Computed values

With DFT-LDA, we obtain for the (1 0 0) facet of tetragonal Hf2Si (dihafnium silicide) (space group I4/mcm) (slab thickness = 12.9 Å) a mean density of states in a window of roughly ±0.2 eV centred on EF of 0.640 states/eV per atom. Calculations on a (111) film of Ir2P (about 10 Å thick) with PW91 yield a mean density of states in a window of roughly ±0.2 eV centred on EF of 0.338 states/eV per atom. Calculations on bcc indium with r2SCAN+D4 yield a mean density of states in a window of roughly ±0.2 eV centred on EF of 0.454 states/eV per atom and a ⟨vF⟩ of 15.68 10⁵ m/s. With DFT (PBE), we obtain for FeW3 (space group Fm-3m) a mean density of states in a window of roughly ±0.2 eV centred on EF of 0.540 states/eV per atom, a ⟨vF⟩ of 3.130 10⁵ m/s, a near-EF spin polarization of 16.59 % and a max. atomic spin moment ms of 2.001 μ_B. Calculations on the (1 1 0) facet of cubic V (vanadium) (space group Im-3m) (slab thickness = 4.2 Å) with DFT (PBE) yield a mean density of states in a window of roughly ±0.2 eV centred on EF of 1.747 states/eV per atom. With r2SCAN+D3(BJ), we obtain for a (11-20) film of AlCu (about 10 Å thick, with Sn for the outermost Al) a mean density of states in a window of roughly ±0.2 eV centred on EF of 0.201 states/eV per atom. With DFT (PBE), we obtain for the (11-20) surface of WMoN2 (space group P3m1) (4.4 Å film) a mean density of states in a window of roughly ±0.2 eV centred on EF of 0.470 states/eV per atom. When Fe2B (I4/mcm) is measured, the ordered moment is 1.9 μB (tetragonal CuAl2-type, for Fe). Calculations on tetragonal Fe2B (diiron boride) (space group I4/mcm) with DFT-LDA yield a mean density of states in a window of roughly ±0.2 eV centred on EF of 0.744 states/eV per atom, a near-EF spin polarization of -19.77 % and a max. atomic spin moment ms of 1.879 μ_B. Calculations on the (11-20) surface of delafossite PdCoO2 (space group R-3m) (5.7 Å film) with DFT (PBE) yield a mean density of states in a window of roughly ±0.2 eV centred on EF of 0.693 states/eV per atom. Calculations on the (0 1 0) facet of orthorhombic zirconium titanium silicide (ZrTiSi4) (space group Amm2) (slab thickness = 5.4 Å) with DFT (PBEsol) yield a mean density of states in a window of roughly ±0.2 eV centred on EF of 0.820 states/eV per atom. Calculations on the (010) surface of PtAu3 (space group C2/m) (7.1 Å film) with DFT (PBEsol) yield a mean density of states in a window of roughly ±0.2 eV centred on EF of 0.404 states/eV per atom. Calculations on the (1 1 1) facet of Au (gold) (slab thickness = 7.1 Å) with WC (remark: doubtful) yield a mean density of states in a window of roughly ±0.2 eV centred on EF of 0.314 states/eV per atom. Calculations on the (0001) facet of hexagonal HgSn3 intermetallic (space group P63/mmc) (slab thickness = 5.5 Å) with DFT (PBE) (remark: doubtful) yield a mean density of states in a window of roughly ±0.2 eV centred on EF of 0.523 states/eV per atom. Calculations on orthorhombic titanium niobium silicide (TiNbSi4) (space group Amm2) with DFT (PBEsol) yield a mean density of states in a window of roughly ±0.2 eV centred on EF of 0.435 states/eV per atom. With r2SCAN meta-GGA, we obtain for hcp cadmium(0001) surface (space group P63/mmc) (slab thickness = 10.6 Å) (remark: doubtful) a mean density of states in a window of roughly ±0.2 eV centred on EF of 0.225 states/eV per atom. With DFT (PBE), we obtain for a slab cut parallel to the (001) plane of magnesium zinc oxide (MgZnO2) (thickness ~11 Å, Cu replacing the outermost Zn atoms) a mean density of states in a window of roughly ±0.2 eV centred on EF of 0.218 states/eV per atom.